Within PBE, CdPtF6 (space group R-3) (with the lattice vectors of ZnPtF6) (remark: without LO-TO splitting) is found to have a top optical phonon of 594 cm-1.
Within PBEsol, In2Cu (space group Fm-3m) (remark: without LO-TO splitting) is found to have a top optical phonon of 159 cm-1.
Within PBEsol, gallium antimonide (biaxial ε_∥ = +1%, (001) plane) (remark: without LO-TO splitting) is found to have a top optical phonon of 220 cm-1. Experimentally, GaSb (F-43m) has a highest zone-centre phonon of 226 cm⁻¹ (by Raman scattering, on a bulk sample).
Pt5ZnSi (space group P4/mmm) was studied in LDA (remark: without LO-TO splitting), where its top optical phonon equals 393 cm-1.
In2GaPSb2 (space group I-4m2) (-1% uniaxial strain along [001]) was studied in PET-OMAD-S (machine-learned potential) (remark: without LO-TO splitting), where its top optical phonon equals 286 cm-1.
CoPtCu2 (space group Pmmm) was studied in EAM (force field) (remark: without LO-TO splitting), where its top optical phonon equals 282 cm-1.
CuAu-ordered Ga2PAs (space group P-4m2) (biaxial ε_∥ = -1%, (001) plane) was studied in PBE (remark: without LO-TO splitting), where its top optical phonon equals 344 cm-1.
Within BLYP, NaHgP (space group P6_3mc) (remark: without LO-TO splitting) is found to have a top optical phonon of 207 cm-1.